| crystal | symmetry | case | method | remark | result | experiment |
|---|---|---|---|---|---|---|
| Al11PtTa4 | C222 | - | DFT (LDA) | - | volume 15.3 Å^3/atom | - |
| InGa3Al2N6 | P-4m2 | -0.75% biaxial strain in the (110) plane | DFT-PBE | - | lowest zone-center optical phonon frequency (negative if imaginary) 92.17 cm-1 | - |
| ordered CdSe0.5Te0.5 | C222 | C222 ordering | DFT-r2SCAN | - | volume 31.9 Å^3/atom | - |
| carborundum | P63/mmc | - | DFT-PBEsol | doubtful: it includes the strain energy of another functional's geometry | total energy with respect to the R3m structure 708.5 meV per atom | - |
| KLaPt2Sb2 | Pmm2 | - | LAK | doubtful: it includes the strain energy of another functional's geometry | formation enthalpy -0.94 eV per atom | - |
| TaLi7O6 | R3 | +4.5% strain along [0001], no Poisson relaxation | DFT (LDA) | - | average electron effective mass 2.09 m_0 | - |
| CdSnO2 | P4mm | - | DFT (LDA) | - | average electron effective mass 0.35 m_0 | - |
| platinum diarsenide | Pa-3 | - | DFT-PBEsol | - | bulk elastic modulus 156 GPa | bulk modulus = 224 GPa (cubic pyrite, powder, synchrotron X-ray diffraction in diamond anvil cell) |
| TaPb2ScO6 | Pmm2 | uniaxial strain ε = -1% along [100] | DFT-PBE | doubtful | directionally averaged hole effective mass (harmonic mean) 0.563 m_0 | - |
| GaAlYLaO6 | R3 | - | DFT-PBE | - | elastic stiffness constant C33 251.1 GPa; elastic stiffness constant C44 72.66 GPa; Poisson's ratio (Voigt–Reuss–Hill average) 0.271; speed of sound (longitudinal, polycrystalline) 6.622 km/s; vt (polycrystal) 3.714 km/s; Debye temperature (elastic) 547.3 K | - |
| Cd2ZnSe3 | I-4m2 | -1% biaxial strain in the (001) plane | Stillinger-Weber (force field) | - | volume 25.6 Å^3/atom | - |
| GaFe6As | P-6m2 | non-spin-polarized | DFT-PBEsol | - | DOS within ~0.2 eV of EF 2.450 states/eV per atom | - |
| monostrontium ruthenate | Pnma | +2.4% equibiaxial strain in (100), other strain components zero | DFT-r2SCAN | - | mean nearest-neighbour (NN) spacing 2.114 Å; smallest first-neighbour distance of ruthenium 2.005 Å; longest Ru bond length in the first coordination shell 2.039 Å | - |
| ordered TaW1.5Mo0.5 | Cmm2 | - | RPBE | - | DOS within ~0.2 eV of EF 0.502 states/eV per atom | - |
| Zn3Cs2N2Te | P6/mmm | - | DFT (LDA) | doubtful | directionally averaged hole effective mass (harmonic mean) 0.584 m_0 | - |
| CsRbPb2I6 | P4/mmm | - | DFT-PBE | - | directionally averaged hole effective mass (harmonic mean) 0.119 m_0 | - |
| Bi2Te3 | - | sheet | optB88-vdW | - | ionization potential (IP) 5.66 eV | - |
| Ga3NAs2 | P3m1 | - | DFT-PBEsol | - | volume 18.8 Å^3/atom | - |
| ordered In0.5Ga0.5N | Pmn21 | (001)-plane biaxial strain: +1% | GFN1-xTB (tight binding) | - | strain-induced change in total energy 1.616 meV per atom; direction-averaged in-plane stress σip (positive for tension) 1.696 GPa | - |
| C49 zirconium disilicide | - | (001)-plane biaxial strain: +2.4% | DFT-PBE | - | theoretical bandgap energy 0.00 eV | unstrained ZrSi2 (Cmcm): band gap = 0 eV (metallic, no gap) |
| Ag2Ni | I4/mmm | - | EAM (force field) | - | G_VRH 38.75 GPa; Hill-averaged Young's modulus 104.5 GPa; elastic stiffness constant C11 176.9 GPa; elastic stiffness constant C12 65.07 GPa; elastic stiffness constant C13 101.2 GPa; elastic stiffness constant C33 141.8 GPa | - |
| elemental tin | Fm-3m | - | DFT (LDA) | - | volume 26.1 Å^3/atom | Sn (I41/amd): volume = 27.06 Å³/atom (298 K, diffraction) |
| GaAl5Sb6 | P31m | - | DFT-PBEsol | doubtful: it includes the strain energy of another functional's geometry | formation enthalpy -0.11 eV per atom | - |
| rutile TiO2 | P42/mnm | -1.5% biaxial strain in the (001) plane | DFT-PBEsol | - | volume 10.2 Å^3/atom | unstrained TiO2 (P42/mnm): volume = 10.41 Å³/atom (diffraction) |